Calculations on Cu2Sr4O7 (#12) with r2SCAN+U (remark: the magnetic order is undecided) yield a max. atomic moment of 0.31 μ_B, a saturation magnetization of 0.03 T, a Fermi-level spin polarization magnitude of 11 % and a lowest energy among non-FM spin configurations, referenced to FM of -1 meV per magnetic atom.
Calculations on Co3Ti2Sc (#123) with r2SCAN yield a max. atomic moment of 1.34 μ_B, a saturation magnetization of 0.28 T, a Fermi-level spin polarization magnitude of 72 % and a lowest energy among non-FM spin configurations, referenced to FM of 44 meV per magnetic atom.
Calculations on V4TlO10 (#12) with r2SCAN (remark: the magnetic order is undecided) yield a max. atomic moment of 0.30 μ_B and a lowest energy among non-FM spin configurations, referenced to FM of -2 meV per magnetic atom.
With r2SCAN, we obtain for V23Sc4Ge24Sb (#5) a max. atomic moment of 0.40 μ_B, a saturation magnetization of 0.00 T and a Fermi-level spin polarization magnitude of 4 %.
Calculations on Mn2BiO6 (#162) with r2SCAN yield a max. atomic moment of 2.42 μ_B, a saturation magnetization of 0.00 T and a lowest energy among non-FM spin configurations, referenced to FM of -23 meV per magnetic atom.
Calculations on ScMnSi (P-62m) with r2SCAN yield a max. atomic moment of 3.39 μ_B, a saturation magnetization of 0.00 T, a Fermi-level spin polarization magnitude of 0.00 % and a lowest energy among non-FM spin configurations, referenced to FM of -72 meV per magnetic atom.
Calculations on C1b SnAuMn with r2SCAN yield a max. atomic moment of 4.25 μ_B, a saturation magnetization of 0.77 T, a Fermi-level spin polarization magnitude of 25 % and a lowest energy among non-FM spin configurations, referenced to FM of 114 meV per magnetic atom. Experiment gives SnAuMn (F-43m) an ordered moment of 3.8 μB (for Mn) and a saturation moment per atom of 1.267 μB (saturation magnetisation).
Calculations on CaTi2O4-type Cr2MgO4 with r2SCAN+U yield a max. atomic moment of 2.38 μ_B, a saturation magnetization of 0.00 T and a lowest energy among non-FM spin configurations, referenced to FM of -61 meV per magnetic atom. In experiments on Cr2MgO4 (I41/amd), the ordered moment is 1.63 μB (for Cr, neutron powder diffraction).
With r2SCAN, we obtain for Mn2Os(CN)6 (P-31m) a max. atomic moment of 4.23 μ_B, a saturation magnetization of 0.00 T and a lowest energy among non-FM spin configurations, referenced to FM of -12 meV per magnetic atom.
Calculations on ordered MnCoGe0.5Si0.5 (#26) with r2SCAN yield a max. atomic moment of 3.50 μ_B, a saturation magnetization of 1.24 T, a Fermi-level spin polarization magnitude of 70 % and a lowest energy among non-FM spin configurations, referenced to FM of 24 meV per magnetic atom.
Calculations on A-site-ordered perovskite Cr4Cu3LaO12 with r2SCANh yield a max. atomic moment of 2.28 μ_B, a saturation magnetization of 0.00 T and a lowest energy among non-FM spin configurations, referenced to FM of -83 meV per magnetic atom. When Cr4Cu3LaO12 (Im-3) is measured, the ordered moment is 1.6 μB (for Cr, 5 K, neutron powder diffraction).
With r2SCAN+U, we obtain for MnMgTe2 (#115) a max. atomic moment of 4.53 μ_B, a saturation magnetization of 0.00 T and a lowest energy among non-FM spin configurations, referenced to FM of -23 meV per magnetic atom.
Calculations on Ga6Cr2Hf3 (#59) with r2SCAN yield a max. atomic moment of 2.97 μ_B, a saturation magnetization of 0.00 T, a Fermi-level spin polarization magnitude of 0.00 % and a lowest energy among non-FM spin configurations, referenced to FM of -241 meV per magnetic atom.
With r2SCAN+D4, we obtain for AlO(HNO3)13(XeF2)16(NO3)2(OH)·H2O (Cm) (remark: the magnetic order is undecided) a max. atomic moment of 0.72 μ_B, a saturation magnetization of 0.01 T and a Fermi-level spin polarization magnitude of 100 %.
With r2SCANh, we obtain for SnNi3Zn4Mg24O32 (#139) (remark: the magnetic order is undecided) a max. atomic moment of 1.65 μ_B, a saturation magnetization of 0.04 T and a lowest energy among non-FM spin configurations, referenced to FM of -67 meV per magnetic atom.
With r2SCAN, we obtain for CoBa3O5 (#140) a max. atomic moment of 2.91 μ_B, a saturation magnetization of 0.00 T and a lowest energy among non-FM spin configurations, referenced to FM of -2 meV per magnetic atom.
With r2SCAN, we obtain for RuNi3V4Zr4 (#38) (remark: the magnetic order is undecided) a max. atomic moment of 1.06 μ_B, a saturation magnetization of 0.20 T, a Fermi-level spin polarization magnitude of 6 % and a lowest energy among non-FM spin configurations, referenced to FM of 0.0 meV per magnetic atom.
Calculations on SnFeAg2Se4 (#31) with r2SCAN yield a max. atomic moment of 3.33 μ_B, a saturation magnetization of 0.00 T and a lowest energy among non-FM spin configurations, referenced to FM of -11 meV per magnetic atom.
With r2SCAN+U, we obtain for Cu16Mg7FeO32 (C2) (remark: the magnetic order is undecided) a max. atomic moment of 3.75 μ_B, a saturation magnetization of 0.07 T, a Fermi-level spin polarization magnitude of 86 % and a lowest energy among non-FM spin configurations, referenced to FM of -4 meV per magnetic atom.
Calculations on Ga3CuZr3 (#12) with r2SCAN (remark: the magnetic order is undecided) yield a max. atomic moment of 0.15 μ_B, a saturation magnetization of 0.04 T, a Fermi-level spin polarization magnitude of 8 % and a lowest energy among non-FM spin configurations, referenced to FM of 3 meV per magnetic atom.
Calculations on perovskite CrMn2SbO6 with r2SCAN+U yield a max. atomic moment of 4.21 μ_B, a saturation magnetization of 0.00 T and a lowest energy among non-FM spin configurations, referenced to FM of -20 meV per magnetic atom. Measurements on it find an ordered moment of 4.8 μB (for Mn, 2 K, neutron powder diffraction).
Calculations on MoHf7O16 (#1) with r2SCAN0 (remark: the magnetic order is undecided) yield a max. atomic moment of 1.12 μ_B, a saturation magnetization of 0.09 T and a lowest energy among non-FM spin configurations, referenced to FM of 0.0 meV per magnetic atom.
Calculations on HfAl6Lu17O36 (#1) with r2SCAN (remark: the magnetic order is undecided) yield a max. atomic moment of 0.14 μ_B and a saturation magnetization of 0.02 T.
Calculations on H12O4HfNbF12 (#2) with r2SCAN+rVV10 (remark: the magnetic order is undecided) yield a max. atomic moment of 0.46 μ_B, a saturation magnetization of 0.04 T and a lowest energy among non-FM spin configurations, referenced to FM of 0.0 meV per magnetic atom.
Calculations on SnFe3Mg4P16O48 (#2) with r2SCAN+U (remark: the magnetic order is undecided) yield a max. atomic moment of 3.51 μ_B, a saturation magnetization of 0.05 T and a lowest energy among non-FM spin configurations, referenced to FM of -1 meV per magnetic atom.
With B3LYP, we obtain for MnBi8Lu7O32 (#5) (remark: the magnetic order is undecided) a max. atomic moment of 3.37 μ_B and a saturation magnetization of 0.07 T.
With r2SCAN+rVV10, we obtain for Co2SnAs (P21/c) (remark: the magnetic order is undecided) a max. atomic moment of 0.42 μ_B, a saturation magnetization of 0.00 T, a Fermi-level spin polarization magnitude of 0.00 % and a lowest energy among non-FM spin configurations, referenced to FM of -2 meV per magnetic atom.
With r2SCAN, we obtain for AlBa3O5 (#140) a max. atomic moment of 0.43 μ_B, a saturation magnetization of 0.08 T, a Fermi-level spin polarization magnitude of 100 % and a lowest energy among non-FM spin configurations, referenced to FM of 46 meV per magnetic atom.
With r2SCANh, we obtain for CrO2 (#62) a max. atomic moment of 1.80 μ_B, a saturation magnetization of 0.75 T and a lowest energy among non-FM spin configurations, referenced to FM of 41 meV per magnetic atom. When CrO2 (P42/mnm) is measured, the saturation magnetisation is 0.628 T (approximate value).
With r2SCAN, we obtain for SnGd2O5 (#62) (remark: the magnetic order is undecided) a max. atomic moment of 6.88 μ_B, a saturation magnetization of 0.00 T and a lowest energy among non-FM spin configurations, referenced to FM of -2.1 meV per magnetic atom.
With r2SCAN+U+rVV10, we obtain for Ni2TeO3Cl2 (#11) a max. atomic moment of 1.67 μ_B, a saturation magnetization of 0.00 T and a lowest energy among non-FM spin configurations, referenced to FM of -15 meV per magnetic atom.
Calculations on NiFeO5P (#62) with r2SCAN+U+rVV10 yield a max. atomic moment of 3.89 μ_B, a saturation magnetization of 0.00 T and a lowest energy among non-FM spin configurations, referenced to FM of -71 meV per magnetic atom.